Simulation summary

Formula & Symmetry & experimental value & Functional & Formation energy [eV/atom] \\
\hline
YFe2B6 (yttrium iron boride) & Immm & - & r²SCAN & -0.45 \\
CaSnF6 & R-3 & - & r²SCAN & -3.32 \\
MoIn15As16 (molybdenum indium arsenide) & Fmm2 & - & r2SCAN+rVV10 & -0.28 \\
TlPt2S3 (thallium platinum sulfide) & P-3m1 & - & HSE06 & -0.56 \\
GdF3 (gadolinium fluoride) & Fm-3m & GdF3 (Pnma): formation enthalpy = -1699 kJ/mol (298.15 K, calorimetry) & r²SCAN & -4.17 \\
V3Si2O8 & Pc & - & r2SCAN+U & -2.73 \\
Y3Ni2Ga9 & Immm & - & r²SCAN & -0.62 \\
Ag2GeHgSe4 & I-4 & - & r²SCAN & -0.26 \\
K4ZnAs2 (potassium zinc arsenide) & R-3m & - & HSE06+D3 & -0.50 \\
CoFe4O16Rh3Zn4 & C2/m & - & HSE06 & -1.47 \\
Ba7SnW16O48 (barium tin tungsten oxide) & Cm & - & r²SCAN & -2.48 \\
Ta2Nb2C3 (tantalum niobium carbide) & R-3m & - & r²SCAN & -0.69 \\
Ru2Ge3 (ruthenium germanide) & P-4c2 & - & r2SCAN+rVV10 & -0.34 \\
Cs3IO & Pm-3m & - & r2SCAN+rVV10 & -1.43 \\
monazite-type AsLaO4 & - & formation enthalpy = -2.6894 eV/atom (298 K) & HSE06 & -2.49 \\
Pd5B & P21/c & - & PBEsol & -0.23 \\